Crystal; Space group; System; measured; Functional; Remark; Result
Na2HgO2; I4/mmm; -; -; HSE06; -; formation enthalpy -1.06 eV/atom
BaFPZn; P4/nmm, No. 129; -; -; r2SCAN; without LO-TO splitting; maximum zone-center phonon frequency (no LO-TO splitting) 320 cm^-1
CoNbP2; P63/mmc, No. 194; -; -; PBEsol; -; "logarithmically averaged phonon energy ħω_log 26.7 meV; product λ⟨ω²⟩ of EPC constant and mean square phonon frequency 258 meV²"
BaPd2Sb2; I4/mmm, No. 139; -; -; r2SCAN; -; formation enthalpy -0.86 eV/atom
AsCl2Li5S4; Amm2, No. 38; -; -; r2SCAN; -; formation enthalpy -1.31 eV/atom
C15 CaPd2; Fd-3m; -; -; r2SCAN; -; "spectral bandwidth of optical hyperbolicity 0.00 eV; chroma C* 9; CIELAB lightness 80; CIELAB a* 1; colour coordinate b* 9; minimum plasma energy over polarizations 3.81 eV"
wurtzite beryllium sulfide; P63mc, No. 186; temperature: 300, carriers: electrons, doping: 19; -; r2SCAN's bands with HSE06's correction to the gap (without spin-orbit coupling); -; theoretical electronic band gap of the bands employed 4.63 eV
demicheleite-(Br) (bismuth sulfobromide); Pnma, No. 62; -; -; r2SCAN, of the electrons alone, at long wavelengths; -; "Δn 0.476; index of refraction 2.741"
Be4CaGe2Rh; P4/mmm, No. 123; -; -; r2SCAN; -; volume per atom 14.5 Å³ per atom
witherite (BaCO3); Pnma; temperature: 300; -; Boltzmann equation in PET-MAD, on a structure that the potential relaxed and DFT didn't; -; "relative coherence contribution to the lattice thermal conductivity at 300 K (BTE, machine-learned potential) 10 %; proportion of heat-carrying phonon scattering due to 4-phonon interactions at 300 K (Peierls-Boltzmann equation, machine-learning force field) 20 %; phonon mean-free-path at a normalised accumulated thermal conductivity of 0.5 at 300 K (Peierls–Boltzmann equation, ML interatomic potential) 10.0 nm"
paraguanajuatite (bismuth(III) selenide); -; -; band gap = 0.2 eV (trigonal layered, optical measurement); HSE06; -; theoretical smallest direct gap 0.88 eV
Zr6TcTe2; P-62m; -; -; linear response in PBEsol; -; electron-phonon coupling constant 0.84
HLiPd; P4mm, No. 99; -; -; r2SCAN; -; net magnetization 0.00 μ_B/atom
BaMgSe2; Cmc21; -; -; r2SCAN+rVV10; -; static εr 9.7
BeBrCl; Pmm2, No. 25; -; -; r2SCAN; -; ε_inf 3.12
AsCHf2; P63/mmc, No. 194; -; -; r2SCAN; -; spin polarization of the current (negative for minority spin) 0.0 %
Ca4Hf5N8; P-3m1; -; -; r2SCAN+rVV10; -; net magnetization 0.00 μ_B/atom
LuPtSi; Pnma; -; -; r2SCAN; -; formation enthalpy -1.27 eV/atom
plumboselite (Pb3O2(SeO3)); Cmc21; -; -; r2SCAN+rVV10; -; formation enthalpy -1.23 eV/atom
ThCr2Si2-type Co2Si2Sr; I4/mmm, No. 139; -; -; PBEsol; -; net magnetization 0.00 μ_B/atom
vanadium(V) oxide; Pmc21, No. 26; -; V2O5 (Pmmn): electronic permittivity = 4; r2SCAN; -; "ε_inf 5.08; frequency of the softest optical mode at the Brillouin-zone center 61 cm^-1; ω_max(Γ) with LO–TO splitting 1083 cm^-1; mean polar phonon frequency 244 cm^-1"
Ca2GaMgN3; Cm, No. 8; -; -; r2SCAN; without LO-TO splitting; maximum zone-center phonon frequency (no LO-TO splitting) 691 cm^-1
defect chalcopyrite zinc gallium telluride; -; -; density = 5.67 g/cm³ (defect chalcopyrite, structure type marked uncertain); r2SCAN; -; "volumetric mass density 5.52 g/cc; atomization energy per atom 2.79 eV/atom"
Cl2NTi2; P-3m1, No. 164; -; -; r2SCAN+rVV10; -; volume per atom 15.1 Å³ per atom